Calculated properties

With r2SCAN+rVV10, we obtain for RuC3O3Br2 (space group C2/m) an E_f of -0.8 eV/atom.
Calculations on Rh3CaSi2 (space group P6/mmm) with r²SCAN yield an E_f of -1.0 eV/atom.
Calculations on CsAsF6 (space group R-3m) with r²SCAN yield an E_f of -2.7 eV/atom.
With r2SCAN+rVV10, we obtain for Ac2Te2ClF (space group P4/nmm) an E_f of -2.8 eV/atom.
With r2SCAN+rVV10, we obtain for Sr(OH)F (space group Cm) an E_f of -2.8 eV/atom.
Calculations on Pd6FeLi (space group Fm-3m) with PBE yield an E_f of -0.2 eV/atom.
Calculations on WTaNaO6 (space group Ima2) with r²SCAN yield an E_f of -2.6 eV/atom.
Calculations on Ca4P2Te (space group R-3m) with r2SCAN+rVV10 yield an E_f of -1.5 eV/atom.
With r²SCAN, we obtain for CuCs2O2 (space group P42/mbc) an E_f of -1.0 eV/atom.
Calculations on W2Mn3Co3O12 (space group P1) with r2SCAN+U yield an E_f of -1.9 eV/atom.
Calculations on Sc5Si3 (space group P63/mcm) with r²SCAN yield an E_f of -0.8 eV/atom. Measurements on Sc5Si3 (P63/mcm) find a formation enthalpy of -719.1 kJ/mol (solute-solvent drop calorimetry at 1473 K).
With r²SCAN, we obtain for AuMg3 (space group Pm-3m) an E_f of -0.3 eV/atom.